DFT results

HSE06@PBE run on BiSb5Te9, sheet, +2% uniaxial strain in its plane, at right angles to a shortest lattice vector, other dimensions held finished: computed band gap = 0.94 eV
HSE run on sodium bismuth titanate [R3], uniaxial strain ε = -0.8% along [0001] finished: computed band gap = 3.99 eV [experimental value: unstrained Bi0.5Na0.5TiO3 (rhombohedral perovskite, R3c): band gap 3.3 eV]
GGA-PBE run on ordered LiTa0.5Nb0.5O3 [I4mm], -0.75% isotropic strain within the (001) plane finished: computed band gap = 2.04 eV
GFN1-xTB (tight binding) run on titanium dioxide [P3_221], +1.2% isotropic strain within the (11-20) plane finished: computed band gap = 3.10 eV [experimental value: TiO2 (TiO2(B)): band gap 3.0 eV (n-type)]
r²SCAN run on Fe3CoMn3 [Cm], +0.5% isotropic strain within the (100) plane (remark: doubtful) finished: computed band gap = 0.00 eV
PBE+D3(BJ) run on Ca2In [Pnma], -2% isotropic strain within the (001) plane finished: computed band gap = 0.00 eV
HSE run on tin diselenide [I-42d] finished: computed band gap = 1.93 eV [experimental value: SnSe2 (phase not stated): band gap 1.0 eV (single crystal, indirect, forbidden transitions, optical absorption)]
HSE06@PBE run on antimony telluride [Pnma] (remark: doubtful) finished: computed band gap = 0.66 eV [experimental value: Sb2Te3 (rhombohedral, R-3m): band gap 0.3 eV]
HSE run on KBiO2 [P4mm] finished: computed band gap = 1.64 eV
GGA-PBEsol run on ordered Mg0.75Zn0.25O [P4/mmm], at 5 GPa finished: computed band gap = 2.70 eV
GW (G₀W₀@PBE) run on zinc-blende gallium phosphide finished: computed band gap = 2.06 eV [experimental value: band gap 2.2 eV (surface-barrier photoresponse)]
HSE run on titanium orthosilicate [F-43m], fixed GeSiO4 cell finished: computed band gap = 6.44 eV
vdW-DF-cx run on γ-gallium selenide finished: computed band gap = 0.79 eV [experimental value: band gap 2.0 eV]
r2SCAN+rVV10 run on MnFeCoNi [Pmm2] finished: computed band gap = 0.00 eV
rVV10 run on NbMo2WSe8 [Pmm2], +0.75% isotropic strain within the (010) plane finished: computed band gap = 0.00 eV
LAK run on FeZnAsCl [Cm], +2.4% isotropic strain within the (001) plane finished: computed band gap = 0.28 eV
GGA-PBEsol run on BaSnZr2O6 [P4/mmm] finished: computed band gap = 2.73 eV
r²SCAN run on wurtzite lanthanum nitride [P6_3mc] finished: computed band gap = 1.44 eV
vdW-DF run on CoIr2Si6 [P-3m1] finished: computed band gap = 0.00 eV
GGA-PBEsol run on Hf2SnSiO8 [I-4m2], +2% biaxial strain in the (001) plane finished: computed band gap = 3.42 eV
HSE run on PVO4 [Cmmm], fixed PNbO4 cell finished: computed band gap = 0.00 eV
r²SCAN run on ordered GeSe0.5Te0.5 [Cm], uniaxial strain ε = -0.75% along [010] finished: computed band gap = 0.49 eV
rSCAN run on rubidium fluoride [Fm-3m], +2% strain along [110], no Poisson relaxation finished: computed band gap = 6.50 eV [experimental value: unstrained RbF (Fm-3m): optical gap 9.5 eV (lowest absorption peak)]
RPBE run on Mg3Zn2CdS3Se3 [P31m] finished: computed band gap = 1.98 eV